Relaxed structures from a DFT study of interstitial Au in Si2ON2 (Cmc21)

They can include metastable forms and reference structures, such as a clean host or a free molecule. Learned potentials proposed many of the starting structures, and made any amorphous part.

A periodic cell (AuN32O16Si32, charge -3), relaxed in r2SCAN with forces of up to 0.34 eV/Å left:
81
Lattice="8.8846 -5.5009 0 -8.8846 -5.5009 0 0 -5.5009 -9.712" pbc="T T T"
Si -2.82 -12.925 -9.696
Si -1.567 -10.233 -9.697
Si -2.873 -7.469 -9.708
O 0.004 -9.783 -9.591
O -4.428 -12.604 -9.526
O 4.434 -12.621 -9.524
N 1.914 -11.712 -9.059
N -2.547 -14.476 -8.972
N 2.531 -14.479 -9.033
N -6.934 -11.713 -8.987
N -1.855 -11.734 -8.951
N 6.913 -11.707 -8.951
N -2.513 -8.973 -8.97
N 2.514 -8.969 -9.004
Au -0.001 -14.051 -7.385
Si 1.232 -11.844 -7.399
Si -2.878 -9.121 -7.286
Si 2.833 -9.137 -7.306
Si -6.068 -9.02 -7.318
Si 6.025 -9.016 -7.268
Si -1.616 -6.336 -7.277
Si 1.578 -6.341 -7.314
Si -1.121 -11.824 -7.157
O -4.48 -9.325 -7.073
O 4.428 -9.35 -7.058
O -0.016 -6.59 -7.07
N 2.477 -12.983 -6.593
N -1.934 -10.302 -6.576
N 1.857 -10.328 -6.593
N 2.447 -7.608 -6.575
N -2.484 -13.011 -6.522
N -6.854 -10.372 -6.536
N 6.822 -10.366 -6.495
N -2.5 -7.591 -6.545
O -0.243 -11.608 -5.543
Si -1.382 -10.343 -4.932
Si 1.376 -10.268 -4.936
Si -2.864 -7.515 -4.866
Si 2.828 -7.515 -4.903
Si -6.036 -7.407 -4.928
Si 5.995 -7.422 -4.871
Si 1.575 -4.717 -4.889
Si -1.609 -4.719 -4.85
O 4.395 -7.215 -4.65
O -4.447 -7.179 -4.643
O -0.012 -4.484 -4.606
O -0.006 -9.579 -4.348
N 2.472 -9.02 -4.178
N -6.436 -8.933 -4.155
N 1.991 -11.684 -4.105
N -2.476 -9.006 -4.143
N 6.422 -8.94 -4.094
N -1.99 -6.225 -4.098
N 1.951 -6.23 -4.142
N -2.165 -11.648 -4.012
Si -2.876 -9.117 -2.495
Si 2.868 -9.126 -2.524
Si 1.572 -6.366 -2.476
Si -7.323 -6.342 -2.477
Si 2.843 -3.583 -2.491
Si -1.59 -6.376 -2.435
Si 7.246 -6.337 -2.434
Si -2.851 -3.608 -2.433
O -0.033 -12.117 -2.271
O -4.472 -9.379 -2.252
O 4.45 -9.41 -2.242
O -0.002 -6.666 -2.219
N -2.053 -10.368 -1.654
N 2.004 -10.369 -1.711
N -6.437 -7.602 -1.694
N -2.483 -7.625 -1.679
N 2.496 -7.615 -1.741
N -1.97 -4.871 -1.673
N 1.95 -4.846 -1.741
N 6.42 -7.625 -1.648
Si 2.853 -7.445 -0.058
Si -7.291 -4.711 -0.065
Si 1.568 -4.698 -0.06
O -0.01 -9.988 -0.015
Si 7.262 -4.702 -0.02
Si 2.885 -1.955 -0.032

A periodic cell (AuN64O32Si64, charge -3), relaxed in r2SCAN:
161
Lattice="-8.8846 0 9.712 8.8846 0 9.712 -8.8846 11.0019 0" pbc="T T T"
N -6.39 7.579 0.759
Au -0.001 2.448 2.306
Si -6.005 7.427 2.431
Si -7.302 10.191 2.436
Si -2.837 2.002 2.453
O -4.443 7.104 2.667
O -8.888 9.899 2.691
N -2.059 0.641 3.236
N 2.048 0.648 3.222
N -2.519 3.513 3.194
N -6.948 6.191 3.184
N -6.397 8.93 3.187
O -0.323 4.796 4.171
Si -1.342 6.127 4.78
Si -1.589 0.826 4.874
Si 1.588 0.828 4.864
Si -6.041 3.561 4.852
Si -2.878 3.613 4.858
Si -7.317 6.333 4.859
Si -2.829 8.997 4.855
Si -11.765 9.082 4.871
Si -5.985 9.081 4.854
O 0.001 1.041 5.134
O -4.482 3.816 5.113
O -8.894 6.659 5.102
O -4.413 9.369 5.095
N -6.424 2.057 5.608
N -2.458 2.091 5.634
N 2.453 2.114 5.607
N -6.957 4.816 5.6
N -2.437 7.517 5.579
N -6.387 7.573 5.606
N -10.847 10.314 5.638
N -6.896 10.324 5.627
N -2.187 4.892 5.749
Si -2.828 7.392 7.223
Si -5.99 1.922 7.268
Si -2.839 1.936 7.291
Si 2.829 1.96 7.273
Si -7.304 4.676 7.283
Si -1.623 4.689 7.308
Si 1.55 4.698 7.281
Si -11.758 7.413 7.31
Si -5.988 7.424 7.275
Si -10.454 10.169 7.299
Si -7.3 10.175 7.286
Si -1.592 10.159 7.271
O -4.416 1.606 7.496
O 4.398 1.634 7.509
O -8.879 4.353 7.517
O -0.027 4.367 7.492
O -4.42 7.108 7.509
O -8.875 9.84 7.524
N -6.862 0.653 8.016
N 1.926 0.695 8.037
N -6.369 3.431 8.018
N -10.837 6.174 8.05
N -6.923 6.19 8.015
N -11.382 8.931 8.048
N -6.372 8.935 8.039
N -2.476 8.902 8.04
N -1.932 0.679 8.056
N -2.477 3.413 8.094
N 2.464 3.45 8.057
N -1.947 6.186 8.095
N 1.928 6.198 8.058
O -8.893 1.064 9.648
Si -7.294 0.826 9.671
Si -1.577 0.828 9.73
Si 1.575 0.838 9.714
Si 7.273 0.819 9.686
Si -6.029 3.601 9.711
Si -2.879 3.575 9.74
Si 2.895 3.593 9.713
Si -10.442 6.293 9.748
Si -7.32 6.33 9.695
Si -1.579 6.329 9.743
Si 1.569 6.336 9.724
Si -14.908 9.084 9.706
Si -11.756 9.061 9.722
Si -6.007 9.069 9.716
Si -2.859 9.066 9.706
Si -11.7 3.611 9.762
O 4.462 3.929 9.946
O -8.878 6.752 9.862
O -13.333 9.415 9.942
O -4.433 9.407 9.948
O 0 1.158 9.978
O -4.446 3.918 9.962
O -0.002 6.646 10.011
N -6.339 2.05 10.419
N 6.328 2.037 10.447
N -6.966 4.829 10.422
N -2.509 2.062 10.491
N 2.509 2.077 10.463
N -10.725 4.793 10.487
N -1.952 4.816 10.499
N 1.95 4.824 10.476
N -11.401 7.556 10.455
N -6.378 7.566 10.46
N -2.504 7.569 10.495
N -15.836 10.324 10.467
N -10.833 10.317 10.468
N -6.938 10.323 10.457
N -1.94 10.311 10.476
Si 2.886 1.931 12.138
Si -6.085 2.011 12.141
Si -7.663 4.686 12.081
Si 1.569 4.681 12.143
Si -11.729 7.391 12.146
Si -10.481 10.17 12.147
Si -7.312 10.175 12.133
Si -2.907 1.931 12.158
Si -1.582 4.674 12.165
Si -6.058 7.39 12.15
Si -2.893 7.422 12.16
Si -1.593 10.188 12.157
Si -10.004 4.673 12.299
O 4.451 1.648 12.388
O -4.486 1.694 12.39
O -0.005 4.367 12.395
O -4.464 7.101 12.396
O -8.893 9.889 12.378
N -10.763 6.233 12.848
N -1.987 0.68 12.899
N 1.951 0.685 12.884
N -2.487 3.429 12.918
N 2.468 3.429 12.893
N -6.411 3.547 12.874
N -7.022 6.21 12.889
N -1.963 6.18 12.918
N -11.406 8.941 12.874
N -6.385 8.941 12.879
N -2.488 8.918 12.915
Si -6.046 3.636 14.538
Si -1.602 0.811 14.57
Si 1.556 0.815 14.555
Si -2.881 3.573 14.585
Si -7.385 6.327 14.561
Si -1.588 6.325 14.59
Si -6.019 9.061 14.555
O -0.021 1.143 14.777
O -4.449 3.884 14.816
O -4.449 9.429 14.801
O -8.842 6.88 15.068
N -2.51 2.061 15.334
N -1.949 4.813 15.34
N -6.338 7.555 15.302
N -2.516 7.566 15.34
N -10.831 10.301 15.31
N -6.957 10.306 15.301
N -6.875 4.876 15.371
Si -2.904 1.926 17.007
Si -1.577 4.666 17.022
Si -6.023 7.417 16.977
Si -7.311 10.171 16.978
O -8.889 9.901 17.232
O -4.45 7.107 17.272
N -2.045 0.641 17.741
N -6.403 8.925 17.746
N -2.495 3.419 17.766

A periodic cell (AuN32O16Si32, charge -2, atomic moments summing to 0.5 μB), relaxed in r2SCAN with forces of up to 0.23 eV/Å left:
81
Lattice="8.8846 -5.5009 0 -8.8846 -5.5009 0 0 -5.5009 -9.712" pbc="T T T"
Si 2.893 -12.939 -9.701
Si -1.542 -10.16 -9.703
Si 1.572 -10.218 -9.68
Si 2.911 -7.474 -9.685
Si -7.236 -10.232 -9.647
O -4.416 -12.656 -9.481
O 4.468 -12.648 -9.447
O 0.018 -9.863 -9.332
O 0.096 -15.774 -9.189
N 6.902 -11.585 -8.994
N -2.445 -8.879 -8.967
N -2.569 -14.428 -8.933
N 2.523 -14.447 -8.923
N -6.784 -11.715 -8.887
N 2.083 -11.658 -8.873
N -2.079 -11.593 -8.913
N 2.503 -8.962 -8.915
Si -1.606 -11.78 -7.284
Si 1.573 -11.826 -7.26
Si 5.995 -9.055 -7.276
Si -2.854 -9.025 -7.303
Si 1.592 -6.351 -7.258
Si -1.564 -6.271 -7.348
Si -6.02 -9.09 -7.248
Si 2.861 -9.091 -7.236
O -0.022 -12.091 -7.078
O 0.003 -6.661 -7.067
O -4.428 -9.35 -7.032
O 4.433 -9.385 -6.952
N 6.951 -10.279 -6.551
N -2.503 -7.51 -6.556
N 2.407 -13.108 -6.49
N -2.485 -13.042 -6.522
N -6.898 -10.355 -6.488
N -1.945 -10.269 -6.52
N 1.949 -10.337 -6.474
N 2.472 -7.598 -6.461
Si -1.574 -10.115 -4.851
Si -2.94 -7.375 -4.893
Si -1.594 -4.674 -4.874
Si 1.574 -10.161 -4.809
Si -6.104 -7.45 -4.829
Si 2.896 -7.418 -4.792
Si 6.063 -7.399 -4.848
Si 1.587 -4.744 -4.808
O -4.529 -7.161 -4.671
O -0.003 -4.446 -4.659
O 0.003 -9.807 -4.596
O 4.488 -7.145 -4.617
N 1.915 -11.681 -4.057
N -1.93 -11.632 -4.1
N 2.53 -8.953 -4.057
N -6.478 -8.929 -4.061
N -2.522 -8.882 -4.13
N 6.481 -8.876 -4.09
N -2.211 -6.065 -4.11
N 2.104 -6.152 -4.005
O -0.07 -6.69 -3.061
Si -2.921 -9.053 -2.458
Si -1.578 -6.351 -2.498
Si 2.949 -9.098 -2.394
Si -7.304 -6.334 -2.377
Si 7.307 -6.274 -2.415
Si -2.794 -3.575 -2.428
Si 2.817 -3.623 -2.409
Si 1.422 -6.423 -2.327
O -4.483 -9.46 -2.23
O -4.359 -3.975 -2.197
O -0.004 -12.114 -2.149
N -2.672 -7.498 -1.757
N -1.947 -10.262 -1.701
N 2.641 -7.574 -1.687
N 6.397 -7.543 -1.684
N -1.828 -4.807 -1.681
N 2.003 -10.337 -1.62
N -6.401 -7.6 -1.641
N 1.877 -4.834 -1.643
Au -0.087 -7.686 -0.6
Si -1.434 -9.973 -0.034
Si -2.828 -7.421 -0.025
Si -2.836 -1.858 -0.003

A periodic cell (AuN32O16Si32, charge +2, atomic moments summing to 0.8 μB), relaxed in r2SCAN:
81
Lattice="8.8846 -5.5009 0 -8.8846 -5.5009 0 0 -5.5009 -9.712" pbc="T T T"
O 0.041 -15.379 -9.477
O -0.012 -9.798 -9.456
O -4.462 -12.634 -9.413
O 4.39 -12.53 -9.445
Au -0.176 -13.119 -9.316
N 2.503 -14.472 -8.962
N -2.329 -14.338 -8.961
N 1.75 -11.795 -8.98
N -6.945 -11.745 -8.956
N -1.886 -11.662 -8.951
N 2.516 -9.004 -8.966
N -2.549 -8.901 -8.957
N 6.904 -11.653 -8.949
Si -6.033 -9.11 -7.27
Si 2.912 -9.096 -7.293
Si -2.909 -9.018 -7.271
Si 6.074 -9.035 -7.262
Si 1.565 -6.368 -7.277
Si -1.573 -6.304 -7.272
Si 1.566 -11.831 -7.209
Si -1.599 -11.745 -7.189
O 4.507 -9.4 -7.16
O -0.013 -6.687 -7.063
O -4.462 -9.399 -7.03
O -0.023 -12.039 -6.895
N 2.467 -13.102 -6.526
N -2.514 -13.017 -6.522
N -6.962 -10.349 -6.536
N 2.022 -10.34 -6.522
N 7.003 -10.267 -6.536
N -1.973 -10.239 -6.515
N 2.514 -7.599 -6.538
N -2.544 -7.508 -6.532
Si 1.584 -10.183 -4.853
Si -2.894 -7.374 -4.854
Si 2.871 -7.44 -4.86
Si 1.569 -4.691 -4.856
Si -1.565 -10.113 -4.842
Si -6.026 -7.444 -4.846
Si 6.002 -7.377 -4.837
Si -1.556 -4.625 -4.848
O 0.016 -9.815 -4.643
O -4.466 -7.077 -4.602
O 4.431 -7.075 -4.599
O 0.013 -4.329 -4.576
N 1.91 -11.712 -4.111
N -1.949 -11.633 -4.104
N -6.365 -8.967 -4.107
N 2.523 -8.956 -4.107
N -2.491 -8.877 -4.095
N 6.393 -8.888 -4.101
N 1.919 -6.214 -4.116
N -1.968 -6.13 -4.111
Si 1.559 -6.355 -2.454
Si -1.596 -6.284 -2.454
Si -2.885 -9.051 -2.441
Si 2.876 -9.109 -2.441
Si -7.325 -6.365 -2.439
Si 7.307 -6.308 -2.438
Si 2.872 -3.612 -2.435
Si -2.881 -3.54 -2.436
O -0.016 -12.15 -2.158
O -4.438 -9.412 -2.154
O 4.446 -9.392 -2.159
O -0.028 -6.661 -2.182
N 1.973 -10.364 -1.682
N -1.934 -10.281 -1.685
N -6.402 -7.608 -1.675
N 2.455 -7.608 -1.674
N -2.536 -7.519 -1.685
N 6.354 -7.527 -1.671
N 1.941 -4.859 -1.675
N -1.944 -4.781 -1.673
Si 2.863 -7.468 -0.021
Si -2.921 -7.377 -0.035
Si -7.238 -4.753 -0.017
Si 1.538 -4.673 -0.024
Si 7.321 -4.712 -0.035
Si -1.58 -4.574 -0.021
Si 2.849 -1.982 -0.008
Si -2.92 -1.883 -0.006

A periodic cell (AuN32O16Si32, charge -5), relaxed in r2SCAN with forces of up to 0.30 eV/Å left:
81
Lattice="8.8846 -5.5009 0 -8.8846 -5.5009 0 0 -5.5009 -9.712" pbc="T T T"
Si -2.878 -12.917 -9.68
Si -1.585 -10.225 -9.68
Si -2.843 -7.425 -9.694
Si -1.363 -15.587 -9.63
O -0.008 -9.784 -9.618
O -4.493 -12.573 -9.526
O 4.455 -12.56 -9.536
N 1.881 -11.754 -9.053
N -2.607 -14.453 -8.97
N -7.061 -11.724 -9
N 6.999 -11.71 -8.958
N -6.247 -9.002 -9.044
N -2.52 -8.957 -8.953
N 2.496 -8.986 -8.988
N -1.913 -11.714 -8.942
Au 0.055 -14.329 -7.887
Si 1.109 -12.011 -7.429
Si 2.803 -9.156 -7.286
Si -2.877 -9.091 -7.264
Si -6.068 -9.029 -7.316
Si 6.014 -9.007 -7.273
Si -1.585 -6.298 -7.283
Si 1.527 -6.326 -7.314
Si -1.118 -11.786 -7.166
O -4.472 -9.306 -7.034
O 4.414 -9.316 -7.029
O -0.027 -6.641 -6.913
N 2.457 -13.02 -6.553
N 1.861 -10.377 -6.589
N 2.423 -7.61 -6.573
N -2.407 -13.033 -6.512
N -6.81 -10.396 -6.512
N 6.796 -10.352 -6.479
N -1.961 -10.287 -6.542
N -2.501 -7.56 -6.531
O -0.276 -11.66 -5.526
Si -1.389 -10.361 -4.911
Si 1.416 -10.293 -4.941
Si 2.84 -7.534 -4.906
Si -6.039 -7.424 -4.909
Si 6.038 -7.417 -4.868
Si -1.603 -4.713 -4.855
Si 1.6 -4.735 -4.885
Si -2.855 -7.518 -4.845
O 4.421 -7.237 -4.705
O 0.003 -4.484 -4.664
O -4.444 -7.192 -4.615
O 0.014 -9.606 -4.379
N 2.493 -9.033 -4.157
N 1.996 -11.701 -4.079
N -6.441 -8.95 -4.128
N -2.455 -8.998 -4.099
N 6.465 -8.926 -4.079
N -1.99 -6.211 -4.082
N 1.975 -6.243 -4.122
N -2.19 -11.636 -3.969
Si 2.881 -9.166 -2.489
Si 1.585 -6.393 -2.457
Si 2.824 -3.596 -2.463
Si -2.869 -9.138 -2.438
Si -1.597 -6.378 -2.416
Si -7.312 -6.319 -2.435
Si 7.227 -6.286 -2.377
Si -2.818 -3.591 -2.424
O -0.038 -12.057 -2.265
O 4.486 -9.367 -2.273
O -4.486 -9.341 -2.256
O -0.003 -6.654 -2.233
N -6.499 -7.641 -1.673
N -2.505 -7.611 -1.66
N 2.506 -7.637 -1.726
N -1.972 -4.87 -1.661
N 1.963 -4.88 -1.713
N 2.146 -10.435 -1.636
N 6.458 -7.633 -1.627
N -2.158 -10.398 -1.548
O 0.011 -9.617 -0.82
Si 1.395 -10.11 -0.004
Si 2.88 -7.46 -0.042
Si 1.556 -4.728 -0.029
Si 2.814 -1.942 -0.015

A periodic cell (AuN32O16Si32, charge -3), relaxed in HSE06 with forces of up to 0.26 eV/Å left:
81
Lattice="8.8846 -5.5009 0 -8.8846 -5.5009 0 0 -5.5009 -9.712" pbc="T T T"
Si -2.818 -12.924 -9.696
Si -1.566 -10.237 -9.695
Si -2.874 -7.471 -9.707
O 0.005 -9.791 -9.595
O -4.427 -12.61 -9.531
O 4.433 -12.628 -9.527
N 1.919 -11.708 -9.053
N -2.55 -14.475 -8.972
N 2.531 -14.478 -9.031
N -6.929 -11.71 -8.985
N -2.507 -8.972 -8.968
N 2.51 -8.965 -9
N -1.857 -11.733 -8.948
N 6.907 -11.707 -8.949
Au -0.004 -14.052 -7.402
Si 1.232 -11.843 -7.4
Si -2.876 -9.121 -7.286
Si 2.837 -9.134 -7.304
Si -6.065 -9.018 -7.316
Si 6.025 -9.013 -7.265
Si -1.615 -6.334 -7.277
Si 1.577 -6.339 -7.312
Si -1.12 -11.827 -7.153
O 4.43 -9.351 -7.063
O -4.479 -9.327 -7.08
O -0.015 -6.584 -7.075
N 2.479 -12.982 -6.593
N -1.931 -10.303 -6.581
N 1.867 -10.331 -6.593
N 2.445 -7.608 -6.571
N -2.492 -13.01 -6.522
N -6.85 -10.37 -6.535
N 6.819 -10.366 -6.496
N -2.496 -7.593 -6.544
O -0.259 -11.611 -5.557
Si -1.387 -10.359 -4.938
Si 1.391 -10.27 -4.939
Si -2.862 -7.517 -4.864
Si 2.829 -7.512 -4.899
Si -6.033 -7.407 -4.929
Si 5.994 -7.422 -4.872
Si 1.574 -4.712 -4.888
Si -1.611 -4.714 -4.85
O 4.394 -7.215 -4.652
O -4.445 -7.179 -4.646
O -0.013 -4.487 -4.617
O -0.004 -9.597 -4.374
N 2.473 -9.018 -4.176
N -6.437 -8.93 -4.151
N 1.997 -11.683 -4.103
N -2.472 -9.008 -4.144
N 6.419 -8.939 -4.09
N -1.994 -6.22 -4.096
N 1.956 -6.223 -4.138
N -2.182 -11.645 -4.003
Si -2.873 -9.116 -2.498
Si 2.866 -9.124 -2.523
Si 1.573 -6.362 -2.473
Si -7.327 -6.344 -2.476
Si 2.847 -3.583 -2.488
Si -1.591 -6.373 -2.434
Si 7.244 -6.34 -2.434
Si -2.855 -3.61 -2.432
O -0.035 -12.113 -2.266
O -4.468 -9.372 -2.253
O 4.446 -9.406 -2.242
O -0.002 -6.656 -2.226
N -2.054 -10.369 -1.653
N 2.004 -10.37 -1.71
N -6.439 -7.603 -1.692
N -2.478 -7.628 -1.677
N 2.49 -7.617 -1.736
N -1.976 -4.872 -1.669
N 1.957 -4.846 -1.735
N 6.419 -7.628 -1.646
Si 2.852 -7.444 -0.055
Si -7.293 -4.711 -0.062
Si 1.568 -4.697 -0.057
O -0.012 -9.995 -0.017
Si 7.261 -4.703 -0.018
Si 2.886 -1.955 -0.031

A periodic cell (AuN32O16Si32, charge -3), relaxed in HSE06 with forces of up to 0.22 eV/Å left:
81
Lattice="8.8846 -5.5009 0 -8.8846 -5.5009 0 0 -5.5009 -9.712" pbc="T T T"
Si -2.82 -12.935 -9.701
Si -1.569 -10.246 -9.692
Si -2.871 -7.477 -9.705
O -0.001 -9.792 -9.592
O -4.427 -12.608 -9.532
O 4.44 -12.62 -9.514
N -2.564 -14.488 -8.977
N 2.527 -14.465 -9.03
N -6.924 -11.699 -8.985
N -1.857 -11.748 -8.957
N 1.93 -11.687 -9.04
N 6.918 -11.716 -8.952
N -2.515 -8.982 -8.971
N 2.494 -8.948 -8.996
Au -0.014 -14.055 -7.433
Si 1.22 -11.832 -7.389
Si -2.877 -9.127 -7.288
Si 2.83 -9.131 -7.306
Si -6.062 -9.013 -7.315
Si 5.999 -9.033 -7.271
Si -1.612 -6.341 -7.278
Si 1.577 -6.333 -7.314
Si -1.142 -11.863 -7.157
O 4.412 -9.403 -7.071
O -4.482 -9.338 -7.074
O -0.011 -6.594 -7.069
N 2.475 -12.981 -6.591
N -1.931 -10.311 -6.596
N 1.869 -10.318 -6.564
N 2.46 -7.597 -6.569
N -2.554 -13.03 -6.539
N -6.867 -10.358 -6.536
N 6.818 -10.373 -6.498
N -2.498 -7.598 -6.55
O -0.376 -11.749 -5.594
Si -1.365 -10.422 -4.967
Si 1.496 -10.202 -4.898
Si -2.846 -7.53 -4.865
Si 2.841 -7.47 -4.898
Si -6.021 -7.4 -4.932
Si 5.987 -7.424 -4.877
Si -1.617 -4.717 -4.852
Si 1.561 -4.693 -4.887
O -4.432 -7.178 -4.646
O 4.393 -7.174 -4.63
O -0.023 -4.458 -4.615
O 0.027 -9.677 -4.416
N -6.439 -8.917 -4.151
N 2.014 -11.662 -4.109
N -2.443 -9.017 -4.15
N 2.504 -8.973 -4.15
N 6.399 -8.947 -4.093
N -1.978 -6.229 -4.1
N 1.941 -6.206 -4.137
N -2.212 -11.64 -3.99
Si -2.865 -9.124 -2.51
Si 2.884 -9.099 -2.49
Si -7.326 -6.331 -2.482
Si 1.573 -6.346 -2.466
Si 2.853 -3.571 -2.489
Si -1.586 -6.379 -2.434
Si 7.243 -6.34 -2.435
Si -2.849 -3.611 -2.426
O -0.03 -12.118 -2.277
O -4.465 -9.378 -2.259
O 4.453 -9.408 -2.208
O 0.003 -6.662 -2.216
N -2.045 -10.37 -1.654
N 1.997 -10.351 -1.715
N -6.43 -7.586 -1.697
N -2.479 -7.633 -1.684
N 2.502 -7.591 -1.725
N -1.968 -4.875 -1.673
N 1.952 -4.828 -1.734
N 6.425 -7.629 -1.643
Si -7.293 -4.702 -0.062
Si 1.563 -4.686 -0.054
O -0.012 -9.999 -0.02
Si 2.858 -7.424 -0.04
Si 7.259 -4.709 -0.019
Si 2.886 -1.945 -0.032

A periodic cell (AuN32O16Si32, charge -3), relaxed in DD-RSH-CAM with forces of up to 0.17 eV/Å left:
81
Lattice="8.8846 -5.5009 0 -8.8846 -5.5009 0 0 -5.5009 -9.712" pbc="T T T"
Si -2.823 -12.944 -9.699
Si -1.573 -10.256 -9.693
Si -2.862 -7.483 -9.706
O -4.431 -12.67 -9.562
O 4.445 -12.683 -9.551
O 0 -9.861 -9.629
N -2.544 -14.488 -8.97
N 2.505 -14.462 -9.02
N -6.898 -11.69 -8.97
N 1.966 -11.682 -9.029
N -2.479 -8.972 -8.961
N 2.456 -8.938 -8.98
N -1.885 -11.743 -8.948
N 6.89 -11.71 -8.941
Au -0.02 -14.05 -7.466
Si 1.242 -11.826 -7.389
Si -2.868 -9.115 -7.287
Si 2.817 -9.116 -7.297
Si -6.054 -9.01 -7.313
Si 5.99 -9.033 -7.272
Si -1.614 -6.33 -7.276
Si 1.578 -6.319 -7.306
Si -1.162 -11.86 -7.144
O -4.472 -9.278 -7.112
O 4.399 -9.343 -7.103
O -0.012 -6.534 -7.101
N 2.457 -12.993 -6.578
N -1.96 -10.317 -6.587
N -2.539 -13.048 -6.527
N -6.842 -10.356 -6.525
N 6.792 -10.375 -6.492
N 1.891 -10.323 -6.549
N -2.465 -7.601 -6.535
N 2.427 -7.595 -6.547
O -0.408 -11.75 -5.604
Si -1.366 -10.437 -4.97
Si 1.505 -10.203 -4.889
Si -2.847 -7.537 -4.86
Si 2.844 -7.471 -4.888
Si -6.026 -7.409 -4.927
Si 5.994 -7.438 -4.873
Si -1.619 -4.724 -4.855
Si 1.564 -4.695 -4.886
O -4.437 -7.236 -4.676
O 4.402 -7.234 -4.658
O -0.023 -4.514 -4.658
O 0.03 -9.719 -4.434
N 2.023 -11.663 -4.101
N -2.421 -9.01 -4.136
N 2.48 -8.961 -4.13
N -6.467 -8.91 -4.135
N 6.425 -8.948 -4.083
N -2.007 -6.221 -4.092
N 1.976 -6.192 -4.124
N -2.205 -11.657 -3.988
Si -2.86 -9.113 -2.505
Si 2.88 -9.088 -2.479
Si -7.326 -6.322 -2.475
Si 1.577 -6.334 -2.465
Si 2.852 -3.561 -2.483
Si -1.59 -6.369 -2.435
Si 7.246 -6.333 -2.433
Si -2.846 -3.603 -2.425
O -0.029 -12.062 -2.299
O -4.462 -9.312 -2.289
O 0.003 -6.593 -2.251
O 4.453 -9.341 -2.238
N 2.021 -10.354 -1.7
N -6.458 -7.589 -1.685
N -2.445 -7.637 -1.671
N 2.468 -7.594 -1.71
N -2.001 -4.882 -1.663
N 1.987 -4.834 -1.72
N -2.07 -10.375 -1.645
N 6.457 -7.634 -1.636
Si -7.297 -4.706 -0.055
Si 1.568 -4.694 -0.05
O -0.014 -10.053 -0.028
Si 2.861 -7.434 -0.037
Si 7.26 -4.717 -0.017
Si 2.878 -1.95 -0.027
